First-principles data

According to rev-vdW-DF2, SnTe2 (space group P-3m1) has a formation enthalpy of -0.13 eV atom⁻¹.
At the GGA-PBEsol level, La3 P1 Ru2 Zn2 (space group I4/mmm) shows a computed E_gap of 0.00 eV.
According to r²SCAN, Al3 Cu2 Pd1 Rh1 Zn1 (space group P4mm) has a shear modulus G of 58 GPa and a tensile modulus of 155 GPa.
At the r²SCAN level, La4 O13 Si4 (space group P21) shows an average volume per atom of 14.6 Å^3/atom.
Measurements on As2 Ca1 Zn2 (P-3m1) find a volume of 21.03 Å³/atom (diffraction). According to r²SCAN+rVV10, As2 Ca1 Zn2 (space group P-3m1) has an average volume per atom of 20.5 Å^3/atom.
At the r²SCAN level, Co1 Ta1 (space group R-3m) shows a K0 of 202 GPa.
According to r²SCAN, Gd1 O24 Sc15 (space group C2) has a shear modulus G of 83 GPa and a tensile modulus of 215 GPa.
According to HSE, Pb15 Rh1 S32 (space group I4) has a computed E_gap of 0.00 eV.
According to r²SCAN, a (011)-oriented Bi1 Li6 O8 Ta1 surface (space group P2) has a γ_surf of 0.85 J m⁻².
At the HSE level, Hf16 O48 Os1 Zn15 (space group R3) shows a computed Eg (with SOC) of 2.70 eV, a crystal density of 8.58 g/cm³ and an energy above the lowest-energy combination of other phases of 96 meV/atom.
According to r²SCAN, Co1 Pt2 (space group P63mc) has a K0 of 232 GPa.
According to r²SCAN, Na2TiTeO6 (space group R3) has a formation enthalpy of -2.13 eV atom⁻¹.
According to r²SCAN, MgZr3CN3 (space group Pm-3m) has an average volume per atom of 12.0 Å^3/atom.
At the r²SCAN level, Ir2 Ni3 P3 (space group I4/mmm) shows a crystal density of 9.74 g/cm³, an energy above the lowest-energy combination of other phases of 79 meV/atom, an energy of cohesion of 5.28 eV atom⁻¹ and a DOS(EF) of 0.48 per eV per atom.
At the r²SCAN level, ordered TaTe0.5Se1.5 (space group P63/mmc) shows a highest magnetic moment on any atom of 0.29 μB, a saturation magnetization of 0.00 T, an absolute spin polarisation at the Fermi level of 0.00 % and a ferromagnetic stabilization energy relative to the lowest competing magnetic order of -10 meV per magnetic atom.
According to r²SCAN, the (001) surface of Ca15Hf2Ti13Tc2O48 (space group P1) has a γ_surf of 1.26 J m⁻².